In experiments on Li3N (P6/mmm), the volume is 11.36 Å³/atom (diffraction).
Task: estimate the MS2 result for Li3N (trilithium nitride) (#191).
Answer: V/N 10.6 Å³/atom

Q: What does BLYP give for Ba4Ru3O10 (#64)?
A: The V/N is 15.8 Å³/atom.

In experiments on Cs2CrO4 (Pnma), the volume is 20.71 Å³/atom (diffraction).
Task: estimate the PET-OMATPES (a learned potential that was trained on r2SCAN), at its own relaxed structure and not DFT's result for Cs2CrO4 (Pnma).
Answer: V/N 21.3 Å³/atom

Q: What does optB88-vdW give for LaRh (#63)?
A: The V/N is 23.7 Å³/atom.

In experiments on Ba2GdInSe5 (Cmc21), the volume is 29.57 Å³/atom (153 K, diffraction).
Task: estimate the BLYP result for Ba2GdInSe5 (#36).
Answer: V/N 33.3 Å³/atom

Q: What does r2SCAN+rVV10 give for defect chalcopyrite HgGa2Se4 (I-4)?
A: The V/N is 25.5 Å³/atom.

Experiment gives KO2 (I4/mmm) a volume of 18.16 Å³/atom (diffraction).
Q: What does B3LYP give for tetragonal KO2 (I4/mmm)?
A: The V/N is 18.1 Å³/atom.

Q: What does LAK give for rock salt barium monoxide (#225)?
A: The V/N is 22.0 Å³/atom.